crystal & space group & case & experimental value & theory & remark & result \\
\hline
As$_2$SeS$_2$ & C2/c & - & - & r²SCAN+rVV10 & - & mean atomic volume 25.9 Å^3/atom \\
triclinic YbYHf₂Si₈C₃N₁₁ & P1, #1 & temperature: 300 & - & DFT-HSE06 & - & c-axis κ$_l$ at T = 300 K obtained by solving the BTE at the HSE06 level 2.48 W/mK \\
Os$_3$Sc$_{13}$Te$_8$ & P$\bar{4}$n2 & - & - & r²SCAN+rVV10 & - & calculated VBM–CBM gap 0.00 eV \\
Ni$_4$LaSr$_3$H$_{12}$ & Im$\bar{3}$m & - & - & r²SCAN, from the optical spectrum & - & Drude plasma frequency 4.19 eV \\
TlGaSi7Te12 & P1 & - & - & DFT-HSE06 & - & formation enthalpy -0.17 eV atom⁻¹ \\
VTiB$_2$ & Amm2 & - & - & DFT-r2SCAN & - & lowest principal value of ρ$_e$-ph at 300 K from the r2SCAN functional 8.08 μΩ cm; resistivity anisotropy ρ$_{max}$/ρ$_{min}$ (r2SCAN) 2.72; phonon-limited resistivity at 77 K from the Ziman formula (r2SCAN) 0.51 μΩ cm; r2SCAN relative temperature coefficient of the electron-phonon resistivity, d(ln ρ)/dT, at 300 K 0.498 % per K; τ$_{Drude}$ (300 K, r2SCAN) 17.3 fs; Drude plasma frequency calculated with r2SCAN 4.52 eV \\
Pt$_2$CoFe & P4/mmm & - & - & phonons alone in PBEsol, with the spins held in order, at 300 K & - & resistivity due to electron-phonon scattering at 300 K 4.23 μΩ cm; phonon-limited electron mean free path at 300 K 34.1 nm \\
YGdC$_4$ & Cmmm & - & - & DFT-r2SCAN & - & largest atomic magnetic moment 6.88 μB; saturation magnetic polarisation J$_s$ 0.00 T; magnitude of the spin polarisation of the Fermi-level density of states 0.00 %; energy gain of the FM state over the most stable alternative spin configuration -17 meV per magnetic atom \\
Al$_2$Be$_7$SiB$_2$O$_{15}$ & R3m & - & - & DFT-r2SCAN & - & calculated VBM–CBM gap 5.40 eV \\
CrAlMgO$_4$ spinel & Imma & temperature: 600 & - & r²SCAN+U & - & four-phonon contribution to the total scattering rate of heat-carrying phonons at 600 K (BTE, r2SCAN+U) 4.9 %; phonon mean free path at 50% cumulative lattice thermal conductivity at 600 K (BTE, r2SCAN+U) 48.2 nm \\
Zn$_3$Bi$_2$O$_6$ & I$\bar{4}$3m & - & - & DFT-r2SCAN & - & net spin moment 0.00 Bohr magnetons per atom \\
MgGa2O4 & P4122 & - & - & DFT-r2SCAN & - & mean atomic volume 10.1 Å^3/atom \\
PbPtSe3 & Pnma & temperature: 600, bands: hse06, carriers: electrons, doping: 19 & - & AMSET without the carriers' screening of phonons (r²SCAN's bands fitted to HSE06's, with spin-orbit coupling) & - & AMSET electron drift mobility at T = 600 K 41 cm²/(V s); AMSET-calculated n-type mobility at 600 K along the axis with the second-highest mobility 31 cm²/(V s); ratio of POP to total scattering rate for electrons in the pristine crystal at T = 600 K 96 %; polar optical phonon scattering rate of electrons in the pure crystal at 600 K 90.5 per ps; μ$_n$ from AMSET at 600 K and 10¹⁹ electrons/cm³ 39 cm²/(V s); electrical conductivity σ calculated with AMSET for 10¹⁹ cm⁻³ electron doping at 600 K 64 S/cm \\
BeSiTe2 & R3m & - & - & r²SCAN+rVV10 & - & incompressibility 33 GPa \\
In$_2$ZnRbP$_3$ & Ama2 & temperature: 300 & - & Boltzmann equation in the hybrid HSE06 & - & average κ$_L$ at 300 K (HSE06, BTE) 1.26 W/mK; min. principal κ$_L$ (300 K, BTE, HSE06) 1.09 W/mK; ratio of κ$_L$ along the most conductive direction to that along the least conductive at 300 K (Boltzmann transport, HSE06) 1.40; mode-averaged phonon linewidth normalized by frequency at 300 K with the HSE06 hybrid functional 3.6 %; coherence (tunnelling) conductivity normalised to total κ$_L$ at 300 K (HSE06 + BTE) 15.41 % \\
molybdenum trioxide & Cm & gap: G0W0 & - & derived from HSE06, and from the Bethe-Salpeter equation (on r²SCAN's bands, from G0W0's gap), with any spin-orbit correction & - & excitation energy of the lowest optically active exciton, including any spin-orbit correction 3.41 eV \\
SnPdTe$_2$ & I$\bar{4}$2d & - & - & r²SCAN+rVV10 & - & net spin moment 0.00 Bohr magnetons per atom \\
TaTiC$_2$ & P6$_3$/mmc & - & - & DFT-r2SCAN & - & signed spin polarisation of the current (majority +, minority −) 0.00 %; smallest principal value of the plasma frequency tensor 3.50 eV; max. eigenvalue of the ω$_p$ tensor 5.08 eV; resistivity scaling figure of merit ρ$_0$ × λ 12.3 10⁻¹⁶ Ω m²; ρλ along the best axis 8.1 10⁻¹⁶ Ω m²; resistivity × electron MFP, worst axis 16.6 10⁻¹⁶ Ω m² \\
Be$_3$SiAs$_2$Te$_2$ & P$\bar{4}$m2 & - & - & r²SCAN+rVV10 & - & formation enthalpy -0.36 eV atom⁻¹ \\
PdF2-type magnesium fluoride & - & - & MgF2 (P42/mnm): volume 10.87 Å³/atom (diffraction) & DFT-r2SCAN & - & mean atomic volume 10.0 Å^3/atom \\
AlCsSb$_4$ & Pnma & (2 0 3)-oriented surface & - & r²SCAN+rVV10 & may be polar & surface energy γ 0.56 J/m2 \\
CdHgSe$_2$ & P$\bar{4}$m2 & temperature: 300 & - & Boltzmann equation in r²SCAN+rVV10 & - & average lattice thermal conductivity at 300 K from the Boltzmann transport equation with r2SCAN 0.68 W/mK; lowest directional κ$_L$ at 300 K (r2SCAN, phonon BTE) 0.53 W/mK; ratio of largest to smallest principal lattice thermal conductivity at 300 K from the phonon Boltzmann equation at the r²SCAN level 1.45; mean phonon Γ/ω (r2SCAN+vdW, 300 K) 6.7 %; fractional contribution of intermode tunnelling to κ$_{ph}$ at T = 300 K from the phonon Boltzmann equation in r2SCAN 12.51 % \\
metaboric acid & P2$_1$ & - & - & r²SCAN, for one domain at 0 K & - & magnitude of d$_{33}$ along [001] 0.0 pC/N \\
GeSbTe3 & R-3 & carriers: both & - & HSE06 with spin-orbit coupling where it matters, at 300 K & - & HSE06 electron DOS mass 0.15 m_e; hole density-of-states effective mass (HSE06) 2.17 m_e \\